{"compound": "Bi2TeI", "space_group": "R-3m", "system": "(0001) biaxial strain, ε = -1.5%", "method": "PBE+D3(BJ)", "calculated energy gap [eV]": 0.00}
{"compound": "MoTiN2", "space_group": "P6_3/mmc", "system": "(0001) biaxial strain, ε = -3%", "method": "PET-OMat-S (machine-learned potential)", "V/N [A^3/atom]": 9.4}
{"compound": "Ga8Te3Se3S2", "space_group": "Pm", "method": "PBE0@PBE", "calculated minimum direct band gap [eV]": 2.038}
{"compound": "AlB5N6", "space_group": "Cm", "system": "(100) biaxial strain, ε = -3.6%", "method": "PET-MAD-S 1.6 (machine-learned potential)", "V/N [A^3/atom]": 6.2}
{"compound": "V2NbHfO8", "space_group": "P2", "system": "spin polarization neglected", "method": "optB86b-vdW", "remark": "doubtful", "DOS near E_F (about ±0.4 eV) [states/eV per atom]": 0.783}
{"compound": "ReO3-type tungsten(VI) oxide", "method": "GW (G0W0@PBE)", "calculated energy gap [eV]": 1.08, "lab value": "WO3 (phase not stated): band gap 2.8 eV (indirect, approximate)"}
{"compound": "cubic PZO", "space_group": "Pm-3m", "method": "mBJ", "calculated energy gap [eV]": 3.44}
{"compound": "Y3Sb3V2O14", "space_group": "C2", "method": "PBE+U", "maximum atom-resolved spin moment [μB]": 2.710}
{"compound": "siderite (ferrous carbonate)", "system": "(0001) biaxial strain, ε = -1.6%", "method": "PBEsol", "lattice parameter along the a axis [Å]": 4.600, "lattice parameter c [Å]": 15.19, "calculated density [g cm⁻³]": 4.147, "average nearest-neighbor distance [Å]": 1.452, "distance from iron to the closest atom in its first coordination shell [Å]": 2.093, "distance from Fe to its farthest first-shell neighbor [Å]": 2.093, "lab value": "unstrained FeCO3 (siderite, R-3c): a = 4.689, c = 15.373 Å, density 3.85 g/cm³ (specific gravity)"}
{"compound": "Hf2ZrSr3O9", "space_group": "P4/mmm", "system": "(110) biaxial strain, ε = -2.25%", "method": "PBEsol", "V/N [A^3/atom]": 13.5}
{"compound": "Sn3Si5", "space_group": "P-43m", "system": "+1.2% uniaxial strain parallel to [111]", "method": "B3LYP", "calculated minimum direct band gap [eV]": 1.732}
{"compound": "Ta3WO8", "space_group": "P2/m", "method": "PBEsol", "calculated density [g cm⁻³]": 10.26, "average nearest-neighbor distance [Å]": 1.999, "lattice parameter along the a axis [Å]": 4.954, "cell length b [Å]": 2.811, "lattice parameter c [Å]": 9.932, "interaxial angle β in the conventional cell [degrees]": 90.20}
{"compound": "GeHfO4", "space_group": "Cmmm", "method": "r2SCAN", "hole effective mass (harmonic mean over directions) [m_e]": 1.661}
{"compound": "tungsten digermanide", "space_group": "I4/mmm", "system": "1.5 GPa", "method": "PET-MAD-S 1.6 (machine-learned potential)", "V/N [A^3/atom]": 14.9}
{"compound": "GeScSb3Te7", "space_group": "P3m1", "method": "rev-vdW-DF2", "calculated density [g cm⁻³]": 6.120, "average nearest-neighbor distance [Å]": 2.978, "lattice parameter along the a axis [Å]": 4.254, "lattice parameter c [Å]": 23.82, "average distance from the Sc site to its 6 nearest neighbors [Å]": 2.957}
{"compound": "Ag3CuI4", "space_group": "P-43m", "system": "+2.4% biaxial strain in the (110) plane, other dimensions held", "method": "HSE03", "calculated minimum direct band gap [eV]": 2.172}
{"compound": "AsSbSTe2", "system": "sheet, isotropic in-plane strain of +2%", "method": "PBE0@PBE", "calculated minimum direct band gap [eV]": 1.808}
{"compound": "Y2GeSnO7", "space_group": "Cm", "system": "-1.5% biaxial strain in the (010) plane", "method": "optB88-vdW", "remark": "doubtful: it includes the strain energy of another functional's geometry", "strain energy per atom [meV atom⁻¹]": 2.925}
{"compound": "C15 MgZn2", "space_group": "Fd-3m", "method": "PBEsol", "remark": "doubtful", "lowest zone-centre optic mode frequency (negative when imaginary) [cm-1]": 73.57}
{"compound": "Sn3SiO8", "space_group": "Cmmm", "system": "(100) biaxial strain, ε = +2%", "method": "MACE-MPA-0 (machine-learned potential)", "strain energy per atom [meV atom⁻¹]": 12.15, "mean biaxial stress (tension positive) [GPa]": 8.308}
{"compound": "cesium trichlorocuprate(II)", "space_group": "C222_1", "system": "(001) biaxial strain, ε = -0.5%", "method": "PBEsol", "V/N [A^3/atom]": 25.5, "lab value": "unstrained CsCuCl3 (P6122): volume 26.94 Å³/atom (diffraction)"}
{"compound": "ZrAl2BaO6", "space_group": "P4/mmm", "method": "rigid-ion Morse (force field)", "V/N [A^3/atom]": 10.6}
{"compound": "Cd4SSeTe2", "space_group": "Pm", "system": "-0.5% uniaxial strain parallel to [010]", "method": "Stillinger-Weber (force field)", "V/N [A^3/atom]": 29.9}
{"compound": "zirconium digermanide", "space_group": "Cmcm", "method": "MACE-MPA-0 (machine-learned potential)", "V/N [A^3/atom]": 18.2, "lab value": "volume 17.78 Å³/atom (diffraction)"}
{"compound": "ScGaAl2O6", "space_group": "R3", "system": "+3.6% biaxial strain in the (10-10) plane", "method": "LDA", "electron effective mass m* [m_e]": 0.43}
{"compound": "Hg4CdS4Te", "space_group": "R3m", "method": "MACE-MPA-0 (machine-learned potential)", "lowest zone-centre optic mode frequency (negative when imaginary) [cm-1]": 17.69}
{"compound": "AlScN2", "space_group": "P4/mmm", "method": "B3LYP", "calculated minimum direct band gap [eV]": 2.289}
{"compound": "ZnSn3", "space_group": "P63/mmc", "method": "r2SCAN", "DOS near E_F (about ±0.2 eV) [states/eV per atom]": 0.451}
{"compound": "InAlAs2", "space_group": "P-3m1", "system": "2 GPa", "method": "rVV10", "DOS near E_F (about ±0.2 eV) [states/eV per atom]": 0.455}
{"compound": "YGaO3", "space_group": "P3m1", "method": "HSE06", "calculated energy gap [eV]": 2.64}
{"compound": "SnMgGe2O7", "space_group": "C2", "method": "vdW-DF-C09", "remark": "without LO-TO splitting", "maximum zone-center phonon frequency (no LO-TO splitting) [cm-1]": 900}
{"compound": "Nb2TiN3", "space_group": "C2/m", "system": "Immm ordered phase", "method": "PW91", "remark": "doubtful: it includes the strain energy of another functional's geometry", "energy relative to the C2/m ordering [meV atom⁻¹]": 1.780}